Simulation summary

According to DFT-r2SCAN, BI3 in P63/m has a total magnetic moment per atom of 0.00 μ_B/atom. At the r2SCAN+rVV10 level, Al3SbSe4 in #62 (remark: the crystal is unstable) shows an energy cost of selenium loss to the elemental solid of 1.13 eV per Se atom. At the r2SCAN+rVV10 level, BaPb(CO3)2 in P-1 shows a computed smallest direct band-gap energy Eg,dir of 4.67 eV. At the r2SCAN+rVV10 level, I2La2Ru in #164 shows a cell volume per atom of 34.5 A^3/atom. At the DFT-r2SCAN level, INaO6Ra2 in #166 shows a relative mass loss Δm/m0 for the first O2 release step of 9.2 %. At the DFT-r2SCAN level, CuPt-ordered InSb0.5As0.5 shows a bulk modulus B0 of 49 GPa. According to DFT-r2SCAN, Br6K2Ru in #139 has a cell volume per atom of 31.0 A^3/atom. According to DFT-HSE06, KNa5O3 in #156 has a formation energy per atom of -1.13 eV per atom. At the GW (G₀W₀@r2SCAN) level, BeN2Ti in #156 (start: r²SCAN) shows a computed energy gap of 2.27 eV. According to G₀W₀@r2SCAN, tungstia in #72 (start: r²SCAN) has a minimum direct G0W0 band gap (r2SCAN starting point) of 2.54 eV and a r2SCAN-based G0W0 direct–fundamental gap difference of 0.00 eV. In the lab, WO3 (P21/c) shows a smallest direct gap of 3.5 eV (direct optical gap, photoelectrochemical). According to G₀W₀@r2SCAN, Bi2Ge3Te6 in R3m (start: r²SCAN) has a minimum direct G0W0 band gap (r2SCAN starting point) of 0.53 eV and a r2SCAN-based G0W0 direct–fundamental gap difference of 0.02 eV. When Bi2Ge3Te6 (R-3m) is measured, the band gap is 0.24 eV (0 K). At the DFT-r2SCAN level, N2RbV in #64 shows a calculated density of 3.68 g/cm3, a formation energy with respect to competing phases of 18 meV atom⁻¹ and an E_coh per atom of 4.68 eV per atom. At the DFT-r2SCAN level, LuO3Pr in #63 shows a calculated density of 8.58 g/cm3. At the DFT-r2SCAN level, Li2YScO4 in Pmc21 shows a total magnetic moment per atom of 0.00 μ_B/atom. According to DFT-HSE06, AuLuTe2 in #113 has a computed energy gap of 0.86 eV. According to r2SCANh, BaClI2In in #187 has a computed energy gap of 3.52 eV. According to r2SCAN+rVV10, AsBeRb in #12 has a bulk modulus B0 of 28 GPa. At the DFT-PBE level, Mn2OsPt in #139 shows a calculated density of 15.14 g/cm3, a formation energy with respect to competing phases of 69 meV atom⁻¹, an E_coh per atom of 5.61 eV per atom and a DOS(EF) of 0.47 per eV per atom. According to r2SCAN0, AlPO4 in Cc has a formation energy per atom of -2.94 eV per atom. In the lab, AlPO4 (P3221) shows a formation enthalpy of -1734 kJ/mol (298.15 K, HF solution calorimetry of Juza et al.). According to DFT-r2SCAN, GdNaSe4Si in #62 has a total magnetic moment per atom of 0.00 μ_B/atom. At the r2SCAN+U level, AcVO4 in I41/amd shows a calculated density of 5.79 g/cm3 and a formation energy with respect to competing phases of -241 meV atom⁻¹. At the r2SCAN+rVV10 level, alpha-plumbous fluoride (no spin) shows a calculated density of 8.71 g/cm3 and an E_coh per atom of 4.19 eV per atom. As measured, PbF2 (PbCl2 type, Pnma) has a cohesive energy of 244.2 kcal/mol, or 3.53 eV per atom. As measured, PbF2 (orthorhombic, Pnma) has a density of 8.44 g/cm³ (298 K). According to DFT-PBE, CaMoN3Na in #9 has a total magnetic moment per atom of 0.00 μ_B/atom. According to r2SCANh, LaN3Ta in #14 has a computed energy gap of 1.41 eV.